Calculated properties

* tetragonal NiAgCu2 [I-4m2]: EAM (force field) C44 39.95 GPa, Voigt-Reuss-Hill Poisson ratio ν_VRH 0.415
* AlB2-type hafnium diboride: PET-OMAD-S (machine-learned potential) C44 221.1 GPa, Voigt-Reuss-Hill Poisson ratio ν_VRH 0.148, longitudinal acoustic velocity (polycrystalline average) 6.656 km s⁻¹, transverse wave speed cT in a polycrystalline solid 4.279 km s⁻¹, elastic Debye temperature θD 654.6 K; vs experimental value: Poisson's ratio 0.12 (polycrystal), Debye temperature 499 K (calorimetric, low-temperature heat capacity)
* rhombohedral GaAlIn2O6 [R3]: SevenNet-l3i5 (machine-learned potential) C44 68.17 GPa, Γ-point frequency of the computational cell's topmost phonon branch 635.6 cm-1, E_mix (ref. GaAl3O6 and GaIn3O6, both R3) 30.14 meV atom⁻¹, Voigt-Reuss-Hill Poisson ratio ν_VRH 0.293, longitudinal acoustic velocity (polycrystalline average) 6.465 km s⁻¹, transverse wave speed cT in a polycrystalline solid 3.497 km s⁻¹
* rhombohedral Pt2Ni5 [R-3m]: PET-OMat-S (machine-learned potential) C44 82.41 GPa, Voigt-Reuss-Hill Poisson ratio ν_VRH 0.307
* rhombohedral InSbSeTe2 [R3m]: PET-MAD-S 1.6+D3(BJ) (machine-learned potential) C44 10.16 GPa, Voigt-Reuss-Hill Poisson ratio ν_VRH 0.300
* rhombohedral Ti3Mo3Co7 [R3m]: EAM (force field) C44 47.04 GPa, Voigt-Reuss-Hill Poisson ratio ν_VRH 0.326
* trigonal AlGaNP [P3m1]: PBEsol C44 48.39 GPa
* SnMoS4 [P-6m2]: PET-OMat-S+D3(BJ) (machine-learned potential) C44 4.33 GPa, Voigt-Reuss-Hill Poisson ratio ν_VRH 0.310
* trigonal InGaAlSb3 [P3m1]: PET-OMAD-S+D3(BJ) (machine-learned potential) C44 20.54 GPa, Voigt-Reuss-Hill Poisson ratio ν_VRH 0.301, hardness (Vickers, empirical estimate) 3.581 GPa, longitudinal acoustic velocity (polycrystalline average) 3.932 km s⁻¹, transverse wave speed cT in a polycrystalline solid 2.098 km s⁻¹, elastic Debye temperature θD 225.5 K
* hexagonal HfZrN2 [P-6m2]: PBE C44 112.0 GPa, Voigt-Reuss-Hill Poisson ratio ν_VRH 0.253
* brucite H2MgO2 [P-3m1]: PBE+D3(BJ) C44 28.67 GPa, Voigt-Reuss-Hill Poisson ratio ν_VRH 0.198; vs experimental value: C44 21.7 GPa (brucite, trigonal, single crystal, 300 K, Brillouin scattering)
* tetragonal GdYN2 [P4/mmm]: MACE-MPA-0 (machine-learned potential) C44 117.7 GPa
* trigonal Sn2CSi9 [P3]: MACE-MPA-0 (machine-learned potential) C44 25.73 GPa, Γ-point frequency of the computational cell's topmost phonon branch 514.3 cm-1, E_mix (ref. SnSi3 and CSi3, both P3) 31.25 meV atom⁻¹, Voigt-Reuss-Hill Poisson ratio ν_VRH 0.285, longitudinal acoustic velocity (polycrystalline average) 5.469 km s⁻¹, transverse wave speed cT in a polycrystalline solid 2.997 km s⁻¹
* beta-tin nitride: PBE (remark: doubtful) C44 32.47 GPa, Voigt-Reuss-Hill Poisson ratio ν_VRH 0.357, hardness (Vickers, empirical estimate) 5.019 GPa, longitudinal acoustic velocity (polycrystalline average) 5.101 km s⁻¹, transverse wave speed cT in a polycrystalline solid 2.406 km s⁻¹, elastic Debye temperature θD 313.4 K; vs experimental value: Sn3N4 (Fd-3m): Vickers hardness 11 GPa (load 1 N)
* trigonal Ti4AlCN2 [P3m1]: PET-OMat-S (machine-learned potential) C44 136.4 GPa, Voigt-Reuss-Hill Poisson ratio ν_VRH 0.213
* YScN2 [P4/mmm]: SevenNet-l3i5 (machine-learned potential) C44 121.1 GPa, Voigt-Reuss-Hill Poisson ratio ν_VRH 0.228, longitudinal acoustic velocity (polycrystalline average) 8.102 km s⁻¹, transverse wave speed cT in a polycrystalline solid 4.808 km s⁻¹, elastic Debye temperature θD 668.6 K
* trigonal In3TeSeS [P3m1]: PET-OMat-S (machine-learned potential) C44 17.34 GPa
* rhombohedral AlInO3 [R32]: SevenNet-l3i5+D3(BJ) (machine-learned potential) C44 82.80 GPa, Γ-point frequency of the computational cell's topmost phonon branch 687.7 cm-1, Voigt-Reuss-Hill Poisson ratio ν_VRH 0.306, longitudinal acoustic velocity (polycrystalline average) 7.299 km s⁻¹, transverse wave speed cT in a polycrystalline solid 3.855 km s⁻¹, elastic Debye temperature θD 582.1 K
* FePd [R-3m]: MEAM (force field) C44 30.83 GPa
* trigonal Hf2Zr2S3Se5 [P3m1]: MACE-MPA-0+D3(BJ) (machine-learned potential) C44 9.29 GPa
* rhombohedral cobalt metastannate [R3c]: rigid-ion Morse (force field) (remark: not the ground state) C44 99.44 GPa, Γ-point frequency of the computational cell's topmost phonon branch 789.9 cm-1, Voigt-Reuss-Hill Poisson ratio ν_VRH 0.268, longitudinal acoustic velocity (polycrystalline average) 6.728 km s⁻¹, transverse wave speed cT in a polycrystalline solid 3.787 km s⁻¹, elastic Debye temperature θD 560.0 K
* trigonal Ta2Nb4C3N3 [P3m1]: MACE-MPA-0 (machine-learned potential) C44 133.9 GPa
* rhombohedral Pt3PdBi8 [R-3]: PET-OMat-S (machine-learned potential) C44 19.36 GPa, Voigt-Reuss-Hill Poisson ratio ν_VRH 0.386, longitudinal acoustic velocity (polycrystalline average) 2.708 km s⁻¹, transverse wave speed cT in a polycrystalline solid 1.168 km s⁻¹, elastic Debye temperature θD 131.6 K
* tetragonal HfZrTi2N4 [I4/mmm]: SevenNet-l3i5 (machine-learned potential) C44 110.0 GPa